* Mg3Hg5S7Se (P3m1): MACE-MPA-0 (machine-learned potential) single-crystal elastic constant C44 13.02 GPa
* GeMnO3 (R-3): rev-vdW-DF2 net spin moment 0.60 μB/atom
* Ge2Ga2Se5 (P-3m1): rev-vdW-DF2 (remark: doubtful) length of lattice vector c 15.69 Å
* TiVO4 (I-4m2), (110) in-plane biaxial strain of -1%: LDA net spin moment 0.15 μB/atom
* Li2TaNbO6 (P4mm): PBE0@PBE theoretical min. direct gap 5.279 eV
* alpha-Sn (Fd-3m): LDA cell volume per atom 34.3 Å³/atom; vs experimental value: volume 34.19 Å³/atom (diffraction)
* Cu2HgSiO4 (P-3m1): HSE06 theoretical band gap 0.00 eV
* Sr2HfTiO6 (Pmm2): PBEsol wavenumber of the lowest-lying optical phonon at the Brillouin zone centre (negative if imaginary) -143.7 1/cm
* Cd2SeTe (R-3m): PBEsol wavenumber of the lowest-lying optical phonon at the Brillouin zone centre (negative if imaginary) 37.73 1/cm
* InTe (C2/m): r²SCAN+D3(BJ) theoretical band gap 0.35 eV; vs experimental value: InTe (I4/mcm): band gap 0.22 eV (polycrystal, optical absorption)
* Ba2LaRuO6 (C2/m), at 5 GPa: PBE largest local magnetic moment (spin contribution) 1.982 μB, relative enthalpy ΔH vs. the R-3 polymorph -0.060 meV/atom; vs experimental value: Ba2LaRuO6 (C2/m) at ambient pressure: ordered moment 1.96 μB (for Ru, give or take 0.1, by neutron diffraction)
* rock-salt SnSb (Fm-3m), (001) in-plane biaxial strain of +3%: PBEsol DOS near E_F (about ±0.2 eV) 0.501 states/eV per atom, mean Fermi speed 12.41 10⁵ m/s, strain energy 21.09 meV/atom, average in-plane stress (σ_xx + σ_yy)/2 (tensile > 0) 3.886 GPa
* Zn2SiGeP4 (Pc): MACE-MPA-0 (machine-learned potential) (remark: without LO-TO splitting) maximum zone-center phonon frequency (no LO-TO splitting) 422 1/cm
* pyrite-type HInO2: PBEsol cell volume per atom 9.4 Å³/atom; vs experimental value: HInO2 (Pmn21): volume 9.80 Å³/atom (diffraction)
* InGaPSb (Pmm2), -1% biaxial strain in the (001) plane: B3PW91 (remark: doubtful: the run may have ended in a false, metastable or unconverged electronic or spin state) theoretical min. direct gap 0.278 eV
* AlSb (F-43m): rSCAN (remark: doubtful: it includes the strain energy of another functional's geometry) ΔE relative to the WZ phase -7.93 meV/atom
* InGa2As3 (I-4m2): PBEsol unit-cell parameter a 4.098 Å, length of lattice vector c 17.48 Å, ρ 5.418 g cm⁻³, mean nearest-neighbor separation 2.491 Å, shortest As–neighbor distance in the first coordination shell 2.467 Å, largest As–ligand distance in the first coordination shell 2.606 Å
* TaPbSe2 (P-6m2), under +4.5% shear between [0001] and [1-100]: PET-MAD-S 1.6 (machine-learned potential) strain energy 0.776 meV/atom, tangential stress 0.244 GPa
* W4Se7Te (P3m1), (0001) in-plane biaxial strain of +3%: PBE+D3(BJ) orientationally averaged effective hole mass (harmonic average) 0.875 m_e, strain energy 23.68 meV/atom, average in-plane stress (σ_xx + σ_yy)/2 (tensile > 0) 5.982 GPa
* ZrTiO4 (Pmn2_1), +3% uniaxial strain parallel to [100]: PBE largest Zr–ligand distance in the first coordination shell 2.090 Å, average lateral strain -0.965 %
* Ga4Sb3Bi (P-4m2): PBE+D4 wavenumber of the lowest-lying optical phonon at the Brillouin zone centre (negative if imaginary) -88.86 1/cm
* LiInS2 (P3m1): PBE average electron effective mass 0.19 m_e
* CaZnAsF (P-6m2), at p = 6 GPa: PBE0@PBE theoretical min. direct gap 3.469 eV
* GaAs (P63/mmc): PBEsol N(E_F) 0.407 states/eV per atom, mean Fermi speed 8.427 10⁵ m/s, total energy per atom referenced to the zinc-blende (B3) structure 276.7 meV/atom